Simulation summary

Within SCAN, tetragonal PbTiO3 (P4mm) is found to have a volume per atom of 12.6 Å³ per atom. As measured, it has a volume of 12.66 Å³/atom (90 K, diffraction).

ThP2C (R-3m) (lattice fixed to that of ThB2C) was studied in DFT-PBEsol (remark: without LO-TO splitting), where its ω_max(Γ) equals 1944 cm⁻¹.

NbVO4 (Cmmm) (ε_biax = +3% in the (001) plane) was studied in HSEsol, where its largest single-site spin moment (m_max) equals 1.830 μB.

Within DFT-PBEsol, Al2Ga2PAs3 (Cm) (remark: doubtful: it includes the strain energy of another functional's geometry) is found to have a formation energy from the elements of -0.38 eV/atom.

ordered Mg0.5Zn0.5O (I41/amd) (+1% [100] uniaxial strain) was studied in PBEsol+D3, where its strain energy Es equals 1.457 meV atom⁻¹ and its longitudinal stress in uniaxial tension (+) or compression (−) equals 2.492 GPa.

Within DFT-PBE, RuZrSr2O6 (C2/m) (-2.4% [001] uniaxial strain, lateral dimensions fixed) is found to have a magnetic moment per atom of 0.20 μB/atom.

Within DFT-PBEsol, GeWO5 (I4mm) (remark: doubtful: it includes the strain energy of another functional's geometry) is found to have a formation energy from the elements of -1.75 eV/atom.

ordered InP0.5As0.5 (R3m) was studied in SevenNet-0+D3(BJ) (machine-learned potential), where its volume per atom equals 26.8 Å³ per atom.